| Compound | Symmetry | Case | Method | Remark | Result | measured |
|---|---|---|---|---|---|---|
| wurtzite AlN | P63mc | (10-10) surface, 13.5 Å film | PET-OMAD-S (machine-learned potential) | - | surface energy 2.3 J/m² | - |
| Cu3Sn | Pmmn | (100) surface, 6.5 Å film | DFT (r2SCAN) | - | density of states within about 0.2 eV of the Fermi level 0.369 states/eV per atom | - |
| Ge1 N4 Si2 | #160 | C_N center (site 4 of 4), 1 in 16 | hybrid DFT (HSE06) | - | theoretical widest gap near the Fermi level 1.985 eV; theoretical gap between filled and empty levels 0.000 eV; net spin moment of the cell 0.997 μB; largest spin moment on one atom 0.348 μB | - |
| alpha-quartz SiO2 | #154 | (0001)-oriented surface, 7.3 Å film | rSCAN | - | ionization potential 8.9 eV | SiO2 (amorphous): ionisation energy 9.4 eV |
| Al5 Cu1 Ir1 Ni2 Pt1 | #8 | - | MACE-MPA-0 (machine-learned potential) | - | transverse speed of sound in a polycrystal 2.816 km/s; elastic Debye temperature 384.9 K | - |
| Co1 Ni1 Si3 V1 | #160 | (11-20)-oriented surface, 7.6 Å film | DFT-PBE | doubtful: it includes the strain energy of another functional's geometry | surface energy 2.0 J/m² | - |
| w-BN | #186 | - | HSE06@PBE | - | theoretical smallest direct gap 9.910 eV | BN (hexagonal (h-BN), P63/mmc): smallest direct gap 6.45 eV (film, doped, 300 K, photocurrent excitation spectroscopy) |
| Bi1 F2 N2 V1 | #65 | (010)-oriented surface, 3.8 Å film | DFT-PBE | - | net magnetic moment 0.2 μB per atom | - |
| H1 Li1 O1 | #129 | - | r2SCAN+D3(BJ) | - | formation energy -1.7 eV per atom | formation enthalpy -484.9 kJ/mol (tetragonal, 298 K) |
| Mg1 Sr1 | #221 | (110)-oriented surface, 11.8 Å film | DFT-PBE | - | surface energy 0.5 J/m² | - |
| Al1 Ge2 Sb1 Te5 | #156 | Bi_Te center (next to 6 Ge), 1 in 20 | DFT (LDA) | doubtful: it includes the strain energy of another functional's geometry | substitution energy 0.9 eV | - |
| tolbachite (CuCl2) | #12 | nanosheet, 1 layer | PBE+D4 | - | ionization potential 7.0 eV | - |
| ordered Hf0.5Ti0.5O2 | #7 | neutral H_i center, 24-atom cell | DFT-PBEsol | - | net spin moment of the cell 1.001 μB; largest spin moment on one atom 0.404 μB | - |
| ordered Ta0.25Nb0.75Se2 | #10 | neutral V_Se center (site 4 of 4), 24-atom cell, from the pure elements | DFT-PBE | doubtful: it includes the strain energy of another functional's geometry | formation energy 2.5 eV | - |
| ordered Ga0.8Al0.2As | #8 | (010)-oriented surface, 6.0 Å film | DFT-PBEsol | - | theoretical band gap 0.2 eV | Ga0.8Al0.2As (alloy, F-43m): band gap 1.7 eV (film, host layers of quantum well solar cell) |
| LaCl3 | P-3 | - | DFT-PBEsol | - | theoretical widest gap near the Fermi level 3.808 eV; theoretical gap between filled and empty levels 3.808 eV | LaCl3 (P63/m): band gap 7.0 eV |
| Ca2SnO4 | Pbam | (010) surface, 9.7 Å film | rigid-ion Morse (force field) | - | surface energy 1.5 J/m² | - |
| Ba1 O3 Ti1 | #25 | Fe_Ti center, under -3% of biaxial strain in the (100) plane, 1 in 8 | DFT-PBEsol | - | theoretical widest gap near the Fermi level 0.295 eV; theoretical gap between filled and empty levels 0.212 eV | undoped Ba1 O3 Ti1 (perovskite, P4mm): band gap 3.3 eV (approximate) |
| B2 RuSi | - | - | rSCAN | doubtful | density of states within about 0.4 eV of the Fermi level 0.141 states/eV per atom | - |
| Ge2 Mn1 Ni2 | #63 | - | DFT (LDA) | doubtful | density of states within about 0.2 eV of the Fermi level 1.417 states/eV per atom | - |
| ordered Hf0.5Ti0.5Ge | #11 | (010)-oriented surface, 11.4 Å film | DFT-PBEsol | - | work function 3.8 eV | - |
| 3R-WS2 | #160 | nanosheet, 4 layers | optB88-vdW | - | theoretical smallest direct gap 1.696 eV | bulk WS2 (3R, R3m): smallest direct gap 2.06 eV (77 K, A exciton transition energy, exciton binding not added) |
| rutile ZnF2 | - | (110)-oriented surface, 6.7 Å film | DFT-PBEsol | - | mean distance to the nearest neighbour 1.966 Å; distance between the film's outermost nuclei 6.232 Å; shortest distance between two atoms 1.925 Å | - |
| WMo3S8 | Pmm2 | neutral Mo-on-S antisite (site 3 of 4), 24-atom cell | rev-vdW-DF2 | - | mean outward shift of the defect site's first shell of neighbours -0.066 Å; largest shift of a host atom 0.082 Å | - |